DFT results

crystal  symmetry  system  lab value  method  remark  result
Sn2SeO3  R-3m  As substituting for Se, 1 in 4  -  r2SCAN  -  lattice constant a 6.920 Å; lattice constant c 15.01 Å; mean distance from the doped site to its 3 nearest neighbours 2.631 Å; change in volume per atom 1.078 %
GaSb  -  -  shear modulus 34 GPa (polycrystal, 298 K), Young's modulus 76 GPa (sphalerite), C11 88.5 GPa (cubic, 298 K), C12 40.4 GPa (single crystal, 298 K, adiabatic), C44 43.22 GPa (cubic), Poisson's ratio 0.3 (sphalerite)  PBE+D3(BJ)  doubtful  shear modulus (Hill average) 8.05 GPa; Young's modulus (Hill average) 22.89 GPa; elastic constant C11 70.60 GPa; elastic constant C12 38.51 GPa; elastic constant C44 4.87 GPa; Poisson's ratio (Hill average) 0.422
ZrP2  Pnma  -  a = 6.505, b = 3.517, c = 8.757 Å (diffraction, on the paper's own axes), density 5.098 g/cm³ (X-ray)  PBEsol  -  lattice constant a 6.414 Å; lattice constant b 3.478 Å; lattice constant c 8.723 Å; density 5.228 g/cm³; mean distance to the nearest neighbour 2.579 Å; shortest distance between two atoms 2.364 Å
Sc2GaAl3N6  C2/m  -  -  PBE  -  lattice constant a 9.500 Å; lattice constant b 4.326 Å; lattice constant c 6.031 Å; density 4.567 g/cm³; mean distance to the nearest neighbour 2.101 Å; β of the conventional cell 107.8 °